DFT results

At the HSE06 level, MnSiN₂ (Pna2₁) shows a cell volume per atom of 10.8 Å³/atom. Measurements on MnSiN2 (Pna21) find a volume of 10.89 Å³/atom (diffraction). At the r2SCAN level, K14Pb17O24 (P1) shows a cell volume per atom of 22.0 Å³/atom. According to r2SCAN+U, NiTeO₃ (R3̄) has a cell volume per atom of 15.2 Å³/atom. According to r2SCAN, NbNi₄Bi (P4/nmm) has a cell volume per atom of 15.4 Å³/atom. According to r2SCAN, ordered TlMg₆Cd₂In₀.₅Al₀.₅Se₉ (P1) has a cell volume per atom of 27.3 Å³/atom. At the r2SCAN level, Ni₃Nb₇O₂₀ (Cm) shows a cell volume per atom of 11.3 Å³/atom. According to r2SCAN, Y7CdF23 (Pm) has a cell volume per atom of 12.5 Å³/atom. At the r2SCAN level, Ag5In2O6 (P-31m) shows a cell volume per atom of 14.2 Å³/atom.